With AM05, we obtain for rhombohedral I1 Mn2 P1 (No. 166) (remark: not the ground state) a calculated bandgap of 0.00 eV. With PET-OMat-S+D3(BJ) (machine-learned potential), we obtain for MgZnSe2 (P63mc) (remark: without LO-TO splitting) an ω<sub>max</sub>(Γ) of 334 cm-1. Calculations on trigonal Ge5 Si3 (No. 156) (uniaxial strain ∥ [1-100]: -0.8%) with PBE0 (remark: doubtful: the step to a band edge, which was taken from another method's bands, may not hold here) yield a calculated bandgap of 1.53 eV. With PET-MAD-S 1.6 (machine-learned potential), we obtain for rhombohedral Al2 N7 Y5 (No. 166) a second-order elastic constant C<sub>44</sub> of 121.5 GPa, a Poisson's ratio (Hill) of 0.261, a longitudinal wave speed c<sub>L</sub> in a polycrystal of 7.378 km/s, a transverse acoustic velocity v<sub>T</sub> in polycrystalline form of 4.195 km/s and an elastic Debye temperature θ<sub>D</sub> of 592.9 K. With MACE-MPA-0 (machine-learned potential), we obtain for orthorhombic N5 Sc3 Y2 (No. 71) an E<sub>form</sub> of -1.82 eV per atom. With GGA-PBE, we obtain for a nanosheet of Mo1 Se1 Te1 (in-plane ε<sub>xx</sub> = ε<sub>yy</sub> = +1.2%) a calculated smallest direct gap of 1.039 eV. Calculations on tetragonal Al1 B1 N2 (No. 115) (+2.4% shear deformation between [100] and [001]) with GGA-PBEsol (remark: without LO-TO splitting) yield an ω<sub>max</sub>(Γ) of 941 cm-1. With GGA-PBE, we obtain for cubic yttrium orthoferrite (No. 221) a N(E) within ~0.2 eV of E<sub>F</sub> of 0.490 states/eV per atom, a spin polarisation near the Fermi level of -66.84 %, a largest atomic spin magnetic moment of 2.218 μ_B, a polycrystalline shear modulus in the Voigt-Reuss-Hill approximation of 68.17 GPa, a Young's modulus E in the Hill approximation of 179.4 GPa and a second-order elastic constant C<sub>11</sub> of 268.6 GPa. Calculations on trigonal Co9 Ta1 Ti1 W1 (No. 156) with PET-OMat-S (machine-learned potential) yield an E<sub>form</sub> of -0.20 eV per atom. Calculations on Pb2ZrTiO6 (P4mm) with GGA-PBEsol (remark: doubtful) yield an electron effective mass m* of 0.82 m₀. With GGA-PBE, we obtain for cubic BTO (remark: doubtful) a directionally averaged hole effective mass (harmonic mean) of 1.206 m₀. Calculations on Ti2CrN3 (Immm) (+0.8% biaxial strain in the (001) plane) with GGA-PBEsol yield a cell volume per atom of 9.1 A^3/atom. With GGA-PBE, we obtain for trigonal C6 Ta4 Ti1 W1 (No. 156) an E<sub>form</sub> of -0.57 eV per atom. With LDA, we obtain for bcc Fe (Im-3m) (+2.25% uniaxial strain along [110]) a total magnetic moment per atom of 1.97 Bohr magnetons per atom. In experiments on unstrained Fe (Im-3m), the saturation moment per atom is 2.22 μB (magnetization). Calculations on AgSbSe2 (P4/mmm) (-0.75% uniaxial strain along [110]) with r²SCAN yield an average transverse strain of 0.170 %. Calculations on rhombohedral Ga1 N2 Sc1 (No. 166) (constrained to the ScInN<sub>2</sub> lattice) with rSCAN yield a calculated bandgap of 1.88 eV. Calculations on tetragonal O5 Ti1 W1 (No. 107) (constrained to the SnWO<sub>5</sub> lattice) with GGA-PBEsol yield a calculated smallest direct gap of 0.663 eV. With GGA-PBE, we obtain for orthorhombic B5 N2 P3 (No. 44) an electron effective mass m* of 0.34 m₀. With GGA-PBE, we obtain for BePbS2 (P4/mmm) a cell volume per atom of 21.0 A^3/atom. With PET-MAD-S 1.6 (machine-learned potential), we obtain for B1 tin carbide a longitudinal wave speed c<sub>L</sub> in a polycrystal of 6.116 km/s, a transverse acoustic velocity v<sub>T</sub> in polycrystalline form of 3.703 km/s and an elastic Debye temperature θ<sub>D</sub> of 513.6 K. Calculations on orthorhombic Fe2 O6 Sr1 Zr1 (No. 44) (biaxial ε<sub>∥</sub> = +0.5%, (001) plane) with GGA-PBEsol yield a unit cell dimension a of 5.450 Å, a cell length b of 7.523 Å, a c-axis lattice parameter of 5.276 Å, a theoretical density of 5.934 g cm⁻³, an average nearest-neighbour interatomic distance of 1.986 Å and a smallest first-neighbour distance of iron of 1.869 Å. With LDA, we obtain for hexagonal As2 P1 Y1 Zn3 (No. 187) an electron effective mass m* of 0.08 m₀. Calculations on ZrTiS4 (P-6m2) with PET-OMAD-S (machine-learned potential) (remark: doubtful: it includes the strain energy of another functional's geometry) yield an E<sub>form</sub> of -1.30 eV per atom. Calculations on In4P2AsSb (Pmm2) (+1.5% uniaxial strain along [010]) with PBE+D4 yield a cell volume per atom of 28.9 A^3/atom. Calculations on orthorhombic Cu1 Mg1 Zn1 (No. 74) with LDA yield a N(E) within ~0.2 eV of E<sub>F</sub> of 0.229 states/eV per atom. Calculations on monoclinic Ge1 Si3 (No. 11) (under an applied pressure of 1.5 GPa) with PET-OMat-S (machine-learned potential) yield a lowest optical-branch frequency at the BZ center (negative for an imaginary mode) of 70.62 cm-1. With LDA, we obtain for tetragonal O6 Sn1 Sr2 Ti1 (No. 99) a calculated bandgap of 3.07 eV. Calculations on rhombohedral Al2 Ga3 P5 (No. 160) with GGA-PBEsol yield an electron effective mass m* of 0.36 m₀. Calculations on trigonal Ag1 Cl1 In1 P1 (No. 156) (biaxial ε<sub>∥</sub> = +3%, (10-10) plane) with PET-OMAD-S+D3(BJ) (machine-learned potential) yield a strain energy per atom of 10.57 meV/atom and an avg. in-plane stress (+ = tension) of 2.285 GPa. Calculations on B1 lead(II) sulfide with LDA yield a cell volume per atom of 24.9 A^3/atom. When PbS (Fm-3m) is measured, the volume is 26.06 Å³/atom (250 K, diffraction). With r²SCAN, we obtain for epsilon-iron monosilicide (under an applied pressure of 12 GPa) a cell volume per atom of 10.3 A^3/atom. Calculations on monoclinic Hf2 Mo1 N4 W1 (No. 12) (under an applied pressure of 1.5 GPa) with r²SCAN yield a unit cell dimension a of 12.65 Å, a cell length b of 2.936 Å, a c-axis lattice parameter of 5.088 Å, a theoretical density of 13.29 g cm⁻³, an average nearest-neighbour interatomic distance of 2.214 Å and a smallest first-neighbour distance of hafnium of 2.240 Å.